crystal & symmetry & case & method & result & lab value \\
\hline
Sr7Pb3N2 & Cmmm & (110) surface & r²SCAN & surface energy σ 0.62 J/m² & - \\
Hf5ZrC6 & C2/m & - & r²SCAN & formation enthalpy -1.07 eV/atom & - \\
Cr4SiS8 & F-43m & - & r²SCAN & net magnetization 0.00 μB per atom & - \\
CaPbTe2 & P4/mmm & neutral point defect V_Pb & r²SCAN+rVV10 with the RPA's correction & lead vacancy energy E_vac with the random-phase approximation (RPA) correction 2.35 eV & - \\
Tl2SiSe3 & P-1 & neutral Se vacancy & r²SCAN+rVV10 & ΔM_tot per vacancy 0.00 Bohr magnetons & - \\
LiCu15Mo8O32 & C2 & - & r²SCANh & calculated E_gap 2.27 eV & - \\
Zr5CuSn3 & P6_3/mcm & - & r²SCAN+rVV10 & net magnetization 0.00 μB per atom & - \\
Cu2HgGeSeS3 & Cm & point defect Ni_Cu & the study of a defect (r²SCAN, along one configuration coordinate) & acceptor emission bandwidth at RT 0.19 eV & - \\
Na3POS3 & Cmc2_1 & - & r²SCAN & volume per atom 20.2 Å^3/atom & volume 20.36 Å³/atom (diffraction) \\
orthorhombic BaSi2 & Pnma & - & the study of doping limits (r²SCAN, against HSE06's band edges) & n-type doping limit below the conduction band minimum -0.62 eV & - \\
YTi4N6 & C2/m & - & r²SCAN & volume per atom 11.1 Å^3/atom & - \\
Zr7Te & Fm-3m & - & r²SCAN & net magnetization 0.00 μB per atom & - \\
theta-Ni2Si & - & (10-13)-oriented surface, without spin polarization & r²SCAN & work function 4.79 eV & Ni2Si (Pnma): work function 4.79 eV (polycrystal) \\
V2O5 & Pnma & (001)-oriented surface & r²SCAN+D4 & surface energy σ 0.18 J/m² & - \\
LaMoO4 & P21/c & - & HSE06 & calculated E_gap 1.48 eV & - \\
Ba3Ge2S7 & P2_1/c & (100)-oriented surface & r²SCAN+rVV10 & surface energy σ 0.49 J/m² & - \\